First-principles data

When tetragonal YNi2B2C (I4/mmm) is calculated with DFT (r2SCAN), the bulk resistivity at room temperature is 35.9 μΩ-cm. In experiments on it, the resistivity is 36 μΩ cm (single crystal, 300 K).